Simulation summary

crystal, space group, system, functional, V/N [Å³/atom], experimental value
zinc-blende ZnS, F-43m, -, DFT-r2SCAN, 19.6, volume = 19.09 Å³/atom (diffraction)
SrZrF₆, "Fm3̄m, cubic", -, r2SCAN+SOC, 21.8, -
Cd₂SeS, "P3m1, trigonal", 1/1 superlattice, PET-MAD-S 1.6+D3(BJ) (machine-learned potential), 26.6, -
Zr₃TiP₂S₄, "Pm, monoclinic", -, vdW-DF2, 22.0, -
GePb2Te3, P-3m1, at 6 GPa, CAM-B3LYP, 29.6, -
TaNb3Pt4, Fmm2, -, DFT-r2SCAN, 16.2, -
MgBeGe₂P₄, "I4̄, tetragonal", -, MS1, 19.7, -
Mg₅ZnS₂Te₄, "Cm, monoclinic", -, r2SCAN+rVV10, 28.5, -
TaRe, "Pm3̄m, cubic", -, vdW-DF3-opt2, 16.1, -
I₂Br, "P1, triclinic", -, HSE06+D3(BJ), 39.4, -
SnGe₅, "Imm2, orthorhombic", under biaxial strain of +3% in the (010) plane, DFT-PBEsol, 25.8, -
MgCuPd₂, "P4/mmm, tetragonal", -, DFT-PBEsol, 14.0, -
Fr₄Na₄Te₃Se, "I4mm, tetragonal", uniaxial strain ε = +1% along [110], DFT-PBEsol, 38.7, -
YAuAg, Cmcm, -, DFT-HSE06, 21.7, -
NaIO₃, "R3m, rhombohedral", -, vdW-DF3-opt2, 17.2, NaIO3 (Pna21): volume = 14.94 Å³/atom (diffraction)
Sr₂PbS₃, "P3̄m1, trigonal", -, PET-OMat-S (machine-learned potential), 27.7, -
BaSiF₆, "R3̄m, rhombohedral", -, DFT-HSE06, 13.3, volume = 13.08 Å³/atom (diffraction)
Zr₂AgAl, "P4/mmm, tetragonal", uniaxial strain ε = +0.5% along [110], EAM (force field), 20.6, -
3R-MoSe₂, -, under biaxial strain of +1.2% in the (0001) plane, DFT (LDA), 19.6, -
RuCuZn2, Fm-3m, -, r2SCAN+SOC, 12.9, -
MgScCu4, F-43m, -2% uniaxial strain along [111], OFR2, 14.0, -
BaH₂CdO₂Cl₂, "P3m1, trigonal", -, TPSS, 18.4, -
Ca2PbTe3, Immm, -, DFT (LDA), 31.1, -
Na₃LuBrCl₅, "P1, triclinic", -, DFT-HSE06, 27.4, -